{"compound": "Al2InP2N", "space_group": "P3m1", "method": "HISS", "theoretical smallest direct gap [eV]": 1.242}
{"compound": "IrLaSb", "space_group": "P63/mmc", "method": "DFT-PBEsol", "volume [Å³/atom]": 24}
{"compound": "AgGeNO", "space_group": "Pmmn", "method": "DFT-HSE06", "remark": "doubtful: it relaxed to a cell whose proportions differ from the given one's by over 8%", "volume [Å³/atom]": 12}
{"compound": "ZnCdHg2Te4", "space_group": "I-4", "method": "DFT-r2SCAN", "formation energy [eV/atom]": -0.4}
{"compound": "NbW2", "space_group": "Cmcm", "system": "+2.4% biaxial strain in the (100) plane, other dimensions held", "method": "rMS-RPBEl", "density of states within about 0.2 eV of the Fermi level [states/eV per atom]": 0.457}
{"compound": "Mg2TiO4 (magnesium orthotitanate)", "space_group": "P-3m1", "observed": "Mg2TiO4 (alloy, Fd-3m): highest zone-centre phonon = 728 cm⁻¹ (Raman spectroscopy)", "method": "DFT-PBEsol", "remark": "without LO-TO splitting", "highest zone-center phonon [cm-1]": 757}
{"compound": "RhMo2Nb2Ta", "space_group": "I4mm", "system": "at 4 GPa", "method": "DFT-PBEsol", "density of states within about 0.4 eV of the Fermi level [states/eV per atom]": 0.689}
{"compound": "AlGaInP3", "space_group": "P3m1", "method": "DFT-PBEsol", "remark": "without LO-TO splitting", "highest zone-center phonon [cm-1]": 435}
{"compound": "SnIn2Pd2", "space_group": "P-3m1", "method": "DFT-PBEsol", "resistivity at 300 K [μΩ cm]": 12}
{"compound": "BiSbTi4O11", "space_group": "Cm", "method": "MACE-MPA-0 (machine-learned potential)", "remark": "doubtful: the cell and its end members may not have kept one structure", "energy of mixing from Bi2Ti4O11 and Sb2Ti4O11 in the C2/m structure [meV/atom]": -3.727}
{"compound": "Ti2NbRh3", "space_group": "P4/mmm", "method": "DFT-PBEsol", "bulk modulus [GPa]": 222}
{"compound": "Ge3Sn", "space_group": "P3m1", "method": "DFT-r2SCAN", "formation energy [eV/atom]": 0.1}
{"compound": "A15 trivanadium silicide", "space_group": "Pm-3n", "system": "+0.8% uniaxial strain along [111]", "observed": "unstrained V3Si (Pm-3n): volume = 13.30 Å³/atom (diffraction)", "method": "DFT-r2SCAN", "volume [Å³/atom]": 13}
{"compound": "CuGe2P3", "space_group": "Imm2", "observed": "CuGe2P3 (phase not stated): thermal conductivity = 3.76 W/(m K) (300 K)", "method": "DFT-PBEsol", "lowest optical phonon at the zone centre (negative if imaginary) [cm⁻¹]": 79.16, "mean lattice thermal conductivity at 300 K [W/(m K)]": 41.86, "mean lattice thermal conductivity at 300 K with a single isotope of each element [W/(m K)]": 46.04}
{"compound": "GeBi2Te4", "space_group": "R-3m", "system": "-1% uniaxial strain along [0001]", "observed": "unstrained GeBi2Te4 (R-3m): band gap = 0.2 eV (0 K)", "method": "DD-PBE0+SOC", "remark": "doubtful: the gap is so narrow that the bands may be crossed or inverted", "theoretical smallest direct gap [eV]": 0.074}
{"compound": "diamond-cubic Ge", "space_group": "Fd-3m", "observed": "a = 5.658 Å (diamond, table headed low temperature), density = 5.32 g/cm³ (fcc, 293 K)", "method": "DFT-r2SCAN", "lattice constant a [Å]": 5.675, "density [g/cm³]": 5.279, "mean distance to the nearest neighbour [Å]": 2.457, "shortest distance from Ge to another atom [Å]": 2.457}
{"compound": "Si5Ge3", "space_group": "Cm", "method": "DFT (LDA)", "highest zone-centre vibration of the computed cell [cm⁻¹]": 485.0}
{"compound": "La2NbAsO8", "space_group": "I-4m2", "system": "-1% biaxial strain in the (100) plane", "method": "revM11", "theoretical smallest direct gap [eV]": 11.84}
{"compound": "HgGa3Ti4", "space_group": "I4/mmm", "method": "MACE-MPA-0 (machine-learned potential)", "remark": "without LO-TO splitting", "highest zone-center phonon [cm-1]": 283}
{"compound": "rock salt lead selenide", "system": "-3.6% uniaxial strain along [111]", "method": "DFT-PBEsol", "energy relative to the unstrained cell [meV/atom]": 5.325, "uniaxial stress, positive in tension [GPa]": -1.593}
{"compound": "MgAgYLa", "space_group": "P4mm", "method": "SCAN+rVV10", "volume [Å³/atom]": 27}
{"compound": "CuPdLaCa", "space_group": "F-43m", "method": "DFT-HSE06", "density of states within about 0.2 eV of the Fermi level [states/eV per atom]": 0.498, "mean Fermi velocity [10⁵ m/s]": 6.340}
{"compound": "InAs (indium arsenide)", "space_group": "P4/nmm", "observed": "InAs (F-43m): density = 5.7 g/cm³", "method": "rVV10", "lattice constant a [Å]": 4.679, "lattice constant c [Å]": 4.696, "density [g/cm³]": 6.128, "mean distance to the nearest neighbour [Å]": 2.848}
{"compound": "FeB (iron monoboride)", "space_group": "P-6m2", "method": "DFT-PBEsol", "lowest optical phonon at the zone centre (negative if imaginary) [cm⁻¹]": 580.3}
{"compound": "Mg3V2O8 (magnesium orthovanadate)", "space_group": "Cmce", "system": "+3.6% uniaxial strain along [001]", "observed": "Mg3V2O8 (orthorhombic, Cmce): a = 6.065, b = 11.442, c = 8.316 Å (powder XRD, on the paper's own axes); unstrained Mg3V2O8 (orthorhombic, Cmce): density = 3.473 g/cm³ (calculated from unit cell, X-ray)", "method": "DFT-r2SCAN", "lattice constant a [Å]": 5.979, "lattice constant b [Å]": 11.34, "lattice constant c [Å]": 8.582, "density [g/cm³]": 3.458, "mean distance to the nearest neighbour [Å]": 1.795, "shortest distance from Mg to its first shell of neighbours [Å]": 2.016}
{"compound": "CuAl5", "space_group": "P-1", "system": "on the lattice of AgAl5", "method": "DFT-PBEsol", "mean distance to the nearest neighbour [Å]": 2.776, "mean distance from the Cu site to its 12 nearest neighbours [Å]": 2.814}
{"compound": "Al2GaScN4", "space_group": "Cmmm", "method": "WC", "theoretical band gap [eV]": 2.1}
{"compound": "Pt3Ti2Ca", "space_group": "P4/mmm", "method": "SevenNet-0 (machine-learned potential)", "remark": "doubtful: it relaxed to a cell whose proportions differ from the given one's by over 8%", "volume [Å³/atom]": 18}
{"compound": "CuAu7Ag2", "space_group": "C2", "method": "DFT-r2SCAN", "density of states within about 0.4 eV of the Fermi level [states/eV per atom]": 0.252, "highest zone-centre vibration of the computed cell [cm⁻¹]": 166.0, "energy of mixing from Au4Ag and Cu4Ag in the Immm structure [meV/atom]": -7.021}
{"compound": "RhBaO6I", "space_group": "P312", "method": "DFT-PBEsol", "lowest optical phonon at the zone centre (negative if imaginary) [cm⁻¹]": 92.71, "mean electronic relative permittivity": 5.650, "long-wavelength refractive index (mean over directions)": 2.377, "birefringence (extraordinary less ordinary index)": -0.711}
{"compound": "TaVIr2O8", "space_group": "Immm", "system": "-0.5% biaxial strain in the (001) plane", "method": "DFT-r2SCAN", "lowest optical phonon at the zone centre (negative if imaginary) [cm⁻¹]": 72.46}
{"compound": "AlRb2H5", "space_group": "P4/mmm", "method": "PET-OMAD-S (machine-learned potential)", "bulk modulus [GPa]": 18}